DFT results

| formula | symmetry | system | functional | remark | result | observed |
|---|---|---|---|---|---|---|
| C8H7SbO2 | P21 | - | DFT-LDA | - | computed energy gap 1.89 eV | - |
| tetragonal VCo4Al3 | P4/mmm | - | DFT-LDA | doubtful | volume 10.9 Å3/atom | - |
| orthorhombic ordered SnCdS1.5Se0.5 | Pmm2 | - | TASK | - | hole eff. mass (directional harmonic avg.) 0.822 m_e | - |
| cubic Mn6FeInO2 | Fm-3m | -1.2% biaxial strain in the (001) plane | GGA-PBEsol | - | volume 11.9 Å3/atom | - |
| orthorhombic In2GeS | Pmn21 | - | HSE | - | computed energy gap 0.00 eV | - |
| MgLaPd2 | R-3m | - | PET-MAD-S 1.6 (machine-learned potential) | - | volume 21.6 Å3/atom | - |
| rhombohedral PbLaPSe | R3m | - | GGA-PBEsol | doubtful | relative permittivity εr (electronic contribution, averaged over directions) 12.74; polarization-averaged long-wavelength refractive index 3.569 | - |
| tetragonal ordered Zr0.5Ti0.5PdCuAl | P-4m2 | +0.75% uniaxial strain along [001] | r²SCAN | - | volume 15.1 Å3/atom | - |
| In6S7 | P21/m | - | BEEF-vdW | - | computed energy gap 0.37 eV | band gap = 0.93 eV (optical band-edge spectroscopy) |
| BaAu2VSe4 | I222 | no spin | r²SCAN | - | near-Fermi-level density of states (DOS, window half-width ≈ 0.4 eV) 0.621 states/eV per atom | - |
| orthorhombic Ba3Ti2O7 | Imm2 | -2% biaxial strain in the (010) plane | r²SCAN | - | volume 14.0 Å3/atom | - |
| hexagonal Y2TiPd6 | P6/mmm | on the lattice of Y2TiCu6 | GGA-PBEsol | - | computed energy gap 0.00 eV | - |
| monoclinic PtCoGa | C2/m | - | MACE-MPA-0 (machine-learned potential) | - | volume 13.7 Å3/atom | - |
| tetragonal ordered LaIr2Ge0.5Si1.5 | P-4m2 | -1.2% biaxial strain in the (001) plane | N12 | - | volume 17.1 Å3/atom | - |
| monoclinic ordered Sr0.75Ca0.25MgO2 | Pm | - | GGA-PBEsol | - | electron effective mass 0.36 m_e | - |
| cubic Mo7Ru | Im-3m | - | MACE-MPA-0 (machine-learned potential) | - | Hill-averaged shear modulus GH 86.78 GPa; Young's modulus (Voigt–Reuss–Hill average) 236.9 GPa; single-crystal elastic constant C11 424.0 GPa; single-crystal elastic constant C12 225.8 GPa; single-crystal elastic constant C44 79.43 GPa; Poisson's ratio (Voigt–Reuss–Hill average) 0.365 | - |